Simulation summary

AlGaSe$_{2}$ (Cm, monoclinic) by HSE06+D3(BJ) (remark: without LO-TO splitting) -> top zone-centre optical mode 427 1/cm
SrNi2Al (R-3m) by PET-OMat-S (machine-learned potential) (remark: without LO-TO splitting) -> top zone-centre optical mode 354 1/cm
HfPtNi$_{2}$ (P4/mmm, tetragonal) by PBEsol (remark: without LO-TO splitting) -> top zone-centre optical mode 233 1/cm
PtNi$_{2}$Si$_{4}$ (R-3m, rhombohedral), P = 6 GPa by r2SCAN (remark: without LO-TO splitting) -> top zone-centre optical mode 408 1/cm
GaAl$_{2}$P$_{3}$ (P3m1, trigonal), P = 1 GPa by PBEsol (remark: without LO-TO splitting) -> top zone-centre optical mode 447 1/cm
MgCd$_{3}$SSe$_{3}$ (R3m, rhombohedral) by HSE06 (remark: without LO-TO splitting) -> top zone-centre optical mode 307 1/cm
selenium (C2/m, monoclinic), P = 3 GPa by rVV10 (remark: doubtful: it relaxed to a cell whose proportions differ from the given one's by over 8%; without LO-TO splitting) -> top zone-centre optical mode 337 1/cm [lab value: Se (trigonal, P3121) at ambient pressure: highest zone-centre phonon = 237 cm⁻¹ (A1 mode, Raman scattering)]
PtZn$_{2}$ (P-3m1, trigonal) by PET-OMat-S (machine-learned potential) (remark: without LO-TO splitting) -> top zone-centre optical mode 192 1/cm
HfSTe (P-3m1, trigonal) by r²SCAN+rVV10 (remark: without LO-TO splitting) -> top zone-centre optical mode 304 1/cm
CuAl$_{2}$AsTe$_{2}$ (I-4m2, tetragonal) by LDA (remark: without LO-TO splitting) -> top zone-centre optical mode 373 1/cm
Cs$_{2}$KZrOCl$_{5}$ (I4mm, tetragonal) by HSE06 (remark: without LO-TO splitting) -> top zone-centre optical mode 846 1/cm
lithium zinc phosphate (I-4, tetragonal) by PBEsol+U (remark: without LO-TO splitting) -> top zone-centre optical mode 1000 1/cm
Ge$_{9}$Sn$_{5}$ (R3m, rhombohedral) by PET-OMAD-S (machine-learned potential) (remark: without LO-TO splitting) -> top zone-centre optical mode 262 1/cm
Mg5S4Se (I4/mmm) by PBEsol (remark: without LO-TO splitting) -> top zone-centre optical mode 348 1/cm
Cs$_{4}$Cu$_{3}$Ag (Pmm2, orthorhombic), (001)-plane biaxial strain: +2%, cell clamped out of plane by PBEsol (remark: without LO-TO splitting) -> top zone-centre optical mode 215 1/cm
Ni$_{2}$AuPb (P4/mmm, tetragonal) by PBEsol (remark: without LO-TO splitting) -> top zone-centre optical mode 192 1/cm
Zn$_{4}$SeS$_{3}$F$_{4}$ (P1, triclinic) by r²SCAN+D3(BJ) (remark: without LO-TO splitting) -> top zone-centre optical mode 525 1/cm
Hf$_{2}$S$_{3}$Se (P-3m1, trigonal) by r²SCAN+D3(BJ) (remark: without LO-TO splitting) -> top zone-centre optical mode 335 1/cm
TiTaRuAl$_{3}$ (Amm2, orthorhombic) by PBEsol (remark: without LO-TO splitting) -> top zone-centre optical mode 366 1/cm
BaCu$_{2}$SiSe$_{2}$Te$_{2}$ (C2, monoclinic) by HSE12s (remark: without LO-TO splitting) -> top zone-centre optical mode 421 1/cm
PtGaAl$_{2}$ (Cmcm, orthorhombic) by SevenNet-l3i5 (machine-learned potential) (remark: without LO-TO splitting) -> top zone-centre optical mode 329 1/cm
HfZrSe$_{2}$Te$_{2}$ (P-3m1, trigonal), under biaxial strain of -1% in the (0001) plane by r²SCAN+D3(BJ) (remark: without LO-TO splitting) -> top zone-centre optical mode 235 1/cm
Mg$_{2}$HgZn$_{2}$S$_{5}$ (I-4m2, tetragonal), P = 1.5 GPa by r2SCAN (remark: without LO-TO splitting) -> top zone-centre optical mode 404 1/cm
Ca6InGaO2 (Fm-3m) by MACE-MPA-0 (machine-learned potential) (remark: without LO-TO splitting) -> top zone-centre optical mode 299 1/cm
Au2AgCu (Cmmm) by PET-OMAD-S (machine-learned potential) (remark: without LO-TO splitting) -> top zone-centre optical mode 199 1/cm
nickel stannate (R3c, rhombohedral) by rigid-ion Morse (force field) (remark: not the ground state; without LO-TO splitting) -> top zone-centre optical mode 797 1/cm
Zr$_{2}$CuSn (P4/mmm, tetragonal), keeping the Ti$_{2}$CuSn lattice by r2SCAN (remark: without LO-TO splitting) -> top zone-centre optical mode 298 1/cm
Cd4Hg2Se2TeS3 (C2) by PBEsol (remark: without LO-TO splitting) -> top zone-centre optical mode 269 1/cm
InLaPt$_{2}$Al$_{2}$ (P-3m1, trigonal) by SevenNet-l3i5 (machine-learned potential) (remark: without LO-TO splitting) -> top zone-centre optical mode 274 1/cm
BaTiAs$_{2}$ (P6$_{3}$/mmc, hexagonal), (0001)-plane biaxial strain: +3.6%, cell clamped out of plane by SevenNet-0 (machine-learned potential) (remark: without LO-TO splitting) -> top zone-centre optical mode 214 1/cm
AlB2 (P6/mmm), +2.4% uniaxial strain along [11-20], other dimensions held by MACE-MPA-0 (machine-learned potential) (remark: without LO-TO splitting) -> top zone-centre optical mode 617 1/cm [lab value: unstrained AlB2 (hexagonal AlB2-type, P6/mmm): highest zone-centre phonon = 980 cm⁻¹ (Raman scattering)]
In$_{4}$AlN$_{2}$As$_{3}$ (R3m, rhombohedral) by PET-OMAD-S (machine-learned potential) (remark: without LO-TO splitting) -> top zone-centre optical mode 521 1/cm